Computed values

Within HSE, PtCo2FeN (P4/mmm) ((001) in-plane biaxial strain of +2%) is found to have a theoretical band gap of 0.0 eV. TiOI2 (R3m) was studied in MS0 (remark: doubtful: so small a gap may close between the k-points), where its theoretical band gap equals 0.1 eV. Within BEEF-vdW, Sr2PdGa3 (P-6m2) is found to have a theoretical band gap of 0.0 eV. C3H6Se (P21/c) was studied in HSE06+D3(BJ), where its theoretical band gap equals 4.4 eV. Within r²SCAN, AlIn6As6Sb (R3m) is found to have a theoretical band gap of 0.0 eV. Within HISS, Cu6Co3TiZr2 (Fmmm) ((001) in-plane biaxial strain of -1.6%) is found to have a theoretical band gap of 0.0 eV. Within HSE03+SOC, In2Ni4Au3 (C2/m) is found to have a theoretical band gap of 0.0 eV. Within HSE, Zr2N2O (C2/m) ((100) in-plane biaxial strain of +2%) is found to have a theoretical band gap of 2.8 eV. Within DSH, Tl2SeCl4Br2 (I4/mmm) (+3% biaxial strain in the (001) plane) is found to have a theoretical band gap of 3.6 eV. Ni4Pt3Fe4Mn (Pmmm) was studied in PBEsol+SOC, where its theoretical band gap equals 0.0 eV. LaAlTiO5 (C2/c) was studied in DD-r2SCANH, where its theoretical band gap equals 6.1 eV. Within GGA-PBEsol, Pb3ZnLa5 (P6_3/mcm) ((0001) in-plane biaxial strain of +0.8%) is found to have a theoretical band gap of 0.0 eV. MgSiN2 (magnesium silicon nitride) (Cm) was studied in evGW0@r2SCAN, where its theoretical band gap equals 4.2 eV. In experiments on MgSiN2 (Pna21), the band gap is 5.6 eV (X-ray emission and absorption). Nb2Mg2O7 (C2/m) was studied in HSE, where its theoretical band gap equals 5.0 eV. Within HSE, Sr3NiO4 (Pm-3m) (remark: not the ground state) is found to have a theoretical band gap of 2.4 eV. Au5Ta (P4/mmm) was studied in PBEsol+SOC, where its theoretical band gap equals 0.0 eV. Cu5NiRh4 (P3m1) ((0001) in-plane biaxial strain of +1%) was studied in HISS, where its theoretical band gap equals 0.0 eV. Ir2Cu2Ag2Ni (P1) (Cm ordered phase, 82% dissimilar pairs) was studied in EV93, where its theoretical band gap equals 0.0 eV. Within GW (G0W0@r2SCAN), Ga2TeSe (P-6m2) is found to have a theoretical band gap of 1.3 eV. When GaTe0.5Se0.5 (alloy, monoclinic, C2/m) is measured, the band gap is 1.8 eV (nanostructure, photoluminescence). MgCd6Se5Te2 (R3m) was studied in HSE, where its theoretical band gap equals 1.0 eV. SnGa4Sb2Te (Fmm2) ((001) in-plane biaxial strain of +0.8%) was studied in GGA-PBEsol, where its theoretical band gap equals 0.0 eV. ScSb (P63/mmc) (started as NiAs type) was studied in r²SCAN, where its theoretical band gap equals 0.0 eV. Within r²SCAN, RuOsZr8 (P-1) (-0.8% uniaxial strain parallel to [001]) is found to have a theoretical band gap of 0.0 eV. C4H12Br4FeP (F-43m) was studied in DD-RSH-CAM, where its theoretical band gap equals 6.0 eV. Ti5RuFe4 (P4/mmm) (+2.4% uniaxial strain along [110]) was studied in LDA, where its theoretical band gap equals 0.0 eV. Fe7Hf2 (C2/m) was studied in OFR2, where its theoretical band gap equals 0.0 eV. In2CF2 (P-3m1) was studied in B1WC, where its theoretical band gap equals 0.4 eV. Within AM05+U, Ca3FeRuSe8 (R3m) is found to have a theoretical band gap of 0.0 eV. Sc4PtNi2Ge (R-3m) was studied in r2SCAN+rVV10, where its theoretical band gap equals 0.0 eV. TaV3S2Se4Te2 (P3m1) (lattice fixed to that of W3TaS2Se4Te2) was studied in rev-vdW-DF2, where its theoretical band gap equals 0.0 eV. FeMn3Ti4 (I4/mmm) (+1.6% uniaxial strain parallel to [001]) was studied in MS-B86bl, where its theoretical band gap equals 0.0 eV. BiLaBa2O6 (C2/m) was studied in r2SCANh, where its theoretical band gap equals 3.3 eV. Experiment gives it an optical gap of 1.77 eV (monoclinic double perovskite, powder, diffuse reflectance).